Computed values

With r²SCAN, we obtain for KAuP2 [Cm] a CBM effective mass of 0.31 m_0. With r²SCAN, we obtain for Ca2Li2HfSe5 [C2/m] a hole effective mass (harmonic mean over directions) of 0.435 m_0 and a highest zone-center phonon frequency of the computed cell of 421.8 cm^-1. With PET-OMAD-S (machine-learned potential), we obtain for Zn2Pt5Cu [I4/mmm] a V/N of 14.1 Å³ per atom. With HSE, we obtain for ZnGa2SnN4 [I-4] a CBM effective mass of 0.15 m_0. Calculations on Sr3Ca3SnS8 [R-3m] (+3% strain along [11-20], no Poisson relaxation) with GGA-PBEsol yield a ΔE vs. the undeformed cell of 5.966 meV/atom and a uniaxial stress σ (positive in tension) of 2.425 GPa. Measurements on AgAlS2 (I-42d) at ambient pressure find a band gap of 3.13 eV (single crystal, room-temperature gap). Calculations on AgAlS2 [Pna21] (pressurized to 2 GPa) with DD-RSH-CAM yield a computed band-gap energy of 4.10 eV. With GGA-PBEsol, we obtain for KGeAs [P63mc] a CBM effective mass of 0.11 m_0. Calculations on MgZrIrAl [F-43m] with GGA-PBEsol yield a V/N of 16.3 Å³ per atom. With PET-MAD-S 1.6 (machine-learned potential), we obtain for InAl3P2Sb2 [Cmm2] a V/N of 25.9 Å³ per atom. Calculations on CGe3Si [Imm2] with PET-OMAD-S (machine-learned potential) yield a minimum optical phonon frequency ω_min at the Γ point (imaginary modes negative) of 73.23 cm^-1. With HISS, we obtain for SiS2 [P3221] a computed band-gap energy of 4.07 eV. Calculations on Pt2Au [I4/mmm] with GGA-PBEsol yield a bulk resistivity at room temperature of 10.4 μΩ-cm. In experiments on Si (Ia-3), the volume is 18.26 Å³/atom (diffraction). With PET-OMat-S (machine-learned potential), we obtain for Si [Ia-3] a V/N of 18.4 Å³ per atom. With r2SCAN+SOC, we obtain for Ca4PNBr2 [P2/m] a V/N of 23.8 Å³ per atom. With r²SCAN, we obtain for tetragonal SrHfO3 (+1% isotropic strain within the (001) plane) a minimum optical phonon frequency ω_min at the Γ point (imaginary modes negative) of -90.29 cm^-1, an average high-frequency dielectric constant of 4.075, a directionally averaged long-wavelength refractive index of 2.019 and a ne − no of 0.027. With HSE, we obtain for PtCuAg2 [P4mm] a density of states within about 0.2 eV of the Fermi energy of 0.257 states/eV per atom and an average Fermi velocity of 11.04 10⁵ m/s. With GGA-PBEsol, we obtain for Sr3Bi2O8 [R-3m] (cell parameters taken from Sr3V2O8) (remark: doubtful) an average high-frequency dielectric constant of 5.089 and a directionally averaged long-wavelength refractive index of 2.256. Calculations on TaMo4 [P-1] with HSE yield a density of states within about 0.4 eV of the Fermi energy of 0.379 states/eV per atom. Calculations on CdZn3Se3Te [Cm] (+3% [001] uniaxial strain) with r²SCAN (remark: without LO-TO splitting) yield a highest optical phonon frequency at Γ of 199 cm^-1. With GGA-PBEsol, we obtain for Co3Si [Pm-3m] (+1.5% biaxial strain in the (111) plane) a V/N of 10.4 Å³ per atom. Calculations on VWPd2 [Cmmm] with LDA yield a density of states within about 0.2 eV of the Fermi energy of 0.858 states/eV per atom and an average Fermi velocity of 3.684 10⁵ m/s. With HISS, we obtain for Mg3ZnS3Te [Pm] a V/N of 24.1 Å³ per atom. Calculations on CaMgZn2Al [I-4m2] (-0.75% isotropic strain within the (001) plane) with PET-OMat-S (machine-learned potential) yield a minimum optical phonon frequency ω_min at the Γ point (imaginary modes negative) of 108.4 cm^-1. With r2SCAN-L, we obtain for Al5Sb3Se3 [Pmm2] a CBM effective mass of 0.25 m_0.